First-principles data

At the r²SCAN level, BN [F-43m] (at 4.5 GPa) shows a volume of 5.8 Å³/atom. In the lab, BN (F-43m) at ambient pressure shows a volume of 5.91 Å³/atom (diffraction).
At the PBE+D3 level, ordered InSe₀.₅S₀.₅ [P3̄m1, #164] shows a volume of 28.2 Å³/atom.
At the LDA level, Zn₃PSb [Pmm2, #25] (biaxial ε∥ = -2.4%, (001) plane) shows a volume of 19.6 Å³/atom.
At the PBE level, Ta2NbWC4 [P-6m2] shows a volume of 11.3 Å³/atom.